First-principles data

Crystal; Symmetry; Functional; Debye temperature [K]; observed
half-Heusler ZrCoSb; -; r²SCANh; 416; Debye temperature = 392 K (polycrystal, from elastic constants, from speeds of sound)
diamond-cubic Ge; Fd-3m, #227; r²SCANh; 383; Debye temperature = 360 K (diamond, mean value)
Eu2O2(SO4); C2/c, #15; HSE06 hybrid DFT; 393; Debye temperature = 360 K (powder, calorimetric, common value for Y, La and Eu compounds, +/-50 K, heat-pulse calorimetry)
alpha-Cr; -; r²SCANh; 584; Debye temperature = 630 K (compiled low-temperature limit)
beta-GaS; P63/mmc; HSEsol; 239; Debye temperature = 215 K (hexagonal)
GdRh2Si2; I4/mmm, #139; r²SCANh; 464; -
hexagonal Sc3In; P63/mmc; HSE06+D3; 393; Debye temperature = 343 K (from elastic constants, sound velocity)
FeSi-type PdGa; -; HSEsol; 342; -